When AgAlSiS4 (No. 82) (+0.5% biaxial strain in the (001) plane) is calculated with r2SCAN+D4, the calculated direct band gap is 3.500 eV.
When V3S5Se (No. 156) is calculated with r2SCAN+D3(BJ)-ATM, the calculated VBM–CBM gap is 0.0 eV.
When K2SrTa2O7 (No. 139) is calculated with r2SCAN+SOC, the calculated direct band gap is 2.999 eV.
When CaNi2AgZn2 (No. 164) is calculated with r²SCAN, the average DOS within approximately ±0.2 eV of the Fermi level is 0.472 states/eV per atom.
When Rb4AuI3 (No. 65) (at 4 GPa) is calculated with DFT-LDA, the calculated VBM–CBM gap is 3.3 eV.
We ran r²SCAN on Ga3SbN3As (P3m1) (remark: without LO-TO splitting) and found that its top zone-centre optical mode is 724 cm^-1.
We ran HSE on Al4N3P (No. 156) (remark: doubtful: it includes the strain energy of another functional's geometry) and found that its ΔHf is -1.0 eV per atom.
Measurements on K3VO4 (I-42m) find a volume of 17.82 Å³/atom (diffraction). We ran r²SCAN on K3VO4 (No. 44) and found that its atomic volume is 19 Å3/atom.
When AgMgVSO3 (P1) is calculated with GGA-PBEsol (remark: doubtful), the c-axis length is 5.373 Å.
When ScSe (No. 187) is calculated with SOGGA, the average DOS within approximately ±0.2 eV of the Fermi level is 1.321 states/eV per atom and the mean carrier speed at the Fermi energy is 2.404 10⁵ m/s.
When Ti2V2Au (No. 139) is calculated with DFT-LDA, the atomic volume is 15 Å3/atom.
When Mo2RhCo (No. 47) is calculated with r²SCAN, the average DOS within approximately ±0.2 eV of the Fermi level is 0.571 states/eV per atom and the mean carrier speed at the Fermi energy is 5.225 10⁵ m/s.
We ran PET-OMat-S (machine-learned potential) on Co7Cu (Fm-3m) and found that its lowest zone-center optical phonon frequency (negative if imaginary) is 99.10 cm^-1.
We ran HSE on LaRuCuB2 (No. 119) and found that its atomic volume is 15 Å3/atom.
When GaOCl (No. 11) is calculated with PET-OMat-S+D3(BJ) (machine-learned potential) (remark: without LO-TO splitting), the top zone-centre optical mode is 647 cm^-1.
We ran GGA-PBEsol on HfIr2Cu (No. 139) and found that its intrinsic resistivity at 300 K is 24 μΩ·cm.
When Pb2ZrTaO6 (No. 160) is calculated with r²SCAN (remark: without LO-TO splitting), the top zone-centre optical mode is 791 cm^-1.
When MoRh2Zn (No. 123) is calculated with GGA-PBEsol, the ΔHf is -0.3 eV per atom.
When VTaSi (No. 129) is calculated with GGA-PBEsol, the lowest zone-center optical phonon frequency (negative if imaginary) is 112.6 cm^-1.
We ran PET-OMat-S (machine-learned potential) on Ta3VRh4 (No. 139) and found that its atomic volume is 15 Å3/atom.
When TiRuAl2 (F-43m) (-1.2% biaxial strain in the (001) plane) is calculated with PBEsol on HSE06 bands+SOC, the μn (directional avg., T = 300 K) is 177.7 cm2/V·s, the μn (∥ strain plane, avg., 300 K) is 164.7 cm2/V·s, the out-of-plane component of the electron mobility μn under in-plane strain (300 K) is 203.9 cm2/V·s, the direction-averaged hole drift mobility at 300 K is 166.2 cm2/V·s, the μp (∥ strained plane, avg., 300 K) is 185.7 cm2/V·s and the out-of-plane hole mobility at 300 K (normal to the strain plane) is 127.1 cm2/V·s.
When CsAcSeTe (No. 160) (-2.4% uniaxial strain along [0001], other dimensions held) is calculated with r²SCAN (remark: without LO-TO splitting), the top zone-centre optical mode is 131 cm^-1.
When ordered CaSe0.5Te0.5 (No. 160) is calculated with r²SCAN, the density is 4.013 g/cm^3, the average nearest-neighbour interatomic distance is 3.048 Å, the cell parameter a is 4.286 Å, the c-axis length is 22.38 Å and the shortest interatomic distance involving Ca is 2.992 Å.
We ran PET-OMat-S (machine-learned potential) on Hf3NbC2N2 (No. 65) and found that its atomic volume is 12 Å3/atom.